Computed values

Crystal, Symmetry, System, Functional, Remark, Result, experimental value
ordered GaTe0.625Se0.375, Pm, "Pm configuration, 36% heteroatomic pairs", AK13, -, hole conductivity effective mass (directional harmonic mean) 0.515 m0, -
anti-rutile dititanium nitride, -, "(100) biaxial strain, ε = +1.2%", SG4, -, cell volume per atom 12.2 Å^3/atom, unstrained Ti2N (P42/mnm): volume 12.37 Å³/atom (diffraction)
InSeCl, P3m1, -, HSE06+D3, -, computed bandgap energy 2.60 eV, -
Zr2V3Cr, R-3m, -, OFR2, doubtful: it includes the strain energy of another functional's geometry, ΔEf 0.02 eV atom⁻¹, -
TiCr2S6, C2/m, +0.75% [010] uniaxial strain, LDA, "doubtful: the run may have ended in a false, metastable or unconverged electronic or spin state", net magnetic moment μ 0.00 μ_B/atom, -
Ca5MgTe5S, Cm, "(100) biaxial strain, ε = +0.75%", HSE06, -, length of lattice vector a 7.623 Å; b 13.23 Å; cell parameter along the c axis 7.691 Å; calculated density 4.090 g/cm³; nearest-neighbor distance averaged over all atoms 2.953 Å; minimum first-shell coordination distance d_min of Ca 2.951 Å, -
In2Al5P7, R3m, in the Ga2Al5P7 lattice, LDA, -, "computed direct gap Eg,dir 1.947 eV", -
AgCu2Al, Pm, -1.2% [010] uniaxial strain, PBEsol, doubtful, strain energy per atom 0.511 meV atom⁻¹, -
WTi2Si2C5, R3m, at 10 GPa, PBEsol, -, density of electronic states g(E) within roughly 0.2 eV on either side of the Fermi level 0.325 states/eV per atom, -
Cs2MnI6, Fm-3m, -, optB86b-vdW, -, largest local magnetic moment (spin contribution) 3.270 μB, -
NpCo2Si2, I4/mmm, -, MACE-MPA-0 (machine-learned potential), not the ground state, cell volume per atom 14.9 Å^3/atom, -
La3LuSc2O9, P3m1, "(0001) biaxial strain, ε = -2%", B3PW91, -, computed bandgap energy 4.86 eV, -
FeCoSi, Pnma, "biaxially strained by +2.4% in the (010) plane, cell otherwise fixed", N12, -, net magnetic moment μ 0.67 μ_B/atom, -
nevskite (BiSe), P-3m1, -, PET-MAD-S 1.6 (machine-learned potential), doubtful: it includes the strain energy of another functional's geometry, ΔEf -0.36 eV atom⁻¹, "formation enthalpy -44 kJ/mol, or -0.228 eV/atom (298.15 K, solution calorimetry)"
Pb4Sn3Se2Te5, R3m, "(0001) biaxial strain, ε = -0.75%", PET-OMat-S (machine-learned potential), -, strain energy per atom 0.523 meV atom⁻¹; half-trace of the in-plane stress tensor (compression negative) -0.351 GPa, -
NbV5C3, P31m, -, PET-OMAD-S (machine-learned potential), -, ΔEf -0.52 eV atom⁻¹, -
ZnIn2SnSb4, Fmm2, -, r2SCAN, -, strong-absorption onset (α = 10 μm⁻¹) 1.315 eV; reflectance at 589 nm 40.19 %; index of refraction n for 589 nm light 3.724; Im(ñ) at 589 nm 1.609; index of refraction n for 193 nm light 0.764; Im(ñ) at 193 nm 2.125, -
ordered Cd0.5Hg0.5BeSe2, I-42m, -, mTASK, -, electron band mass 0.21 m0, -
Cu7Cd, Fm-3m, +1.5% uniaxial strain along [001], vdW-DF-cx, -, density of electronic states g(E) within roughly 0.2 eV on either side of the Fermi level 0.313 states/eV per atom, -
MgZn7S4Se4, P3m1, -, PET-OMat-S (machine-learned potential), -, lowest zone-centre optic mode frequency (negative when imaginary) 25.62 1/cm, -
rutile vanadium dioxide, P42/mnm, under +1.5% shear between [001] and [100], HSE06, "doubtful: the cells may be in different spin or electronic states, so their differences needn't come from the stated change", largest local magnetic moment (spin contribution) 0.899 μB; strain energy per atom -31.48 meV atom⁻¹, -
FeSi (iron monosilicide), Pm-3m, "under uniaxial strain of -1.5% in the [001] direction, other dimensions fixed", LDA, -, computed bandgap energy 0.00 eV, "unstrained FeSi (P213): band gap 0.04 eV (approximate value, correlation-induced gap)"
ZnV2O4, I41/amd, +3% biaxial strain in the (100) plane, PBEsol, -, net magnetic moment μ 0.00 μ_B/atom, -
TiAu4, Pnma, "biaxially strained by +1.5% in the (001) plane, cell otherwise fixed", r2SCAN, doubtful, strain energy per atom 7.873 meV atom⁻¹, -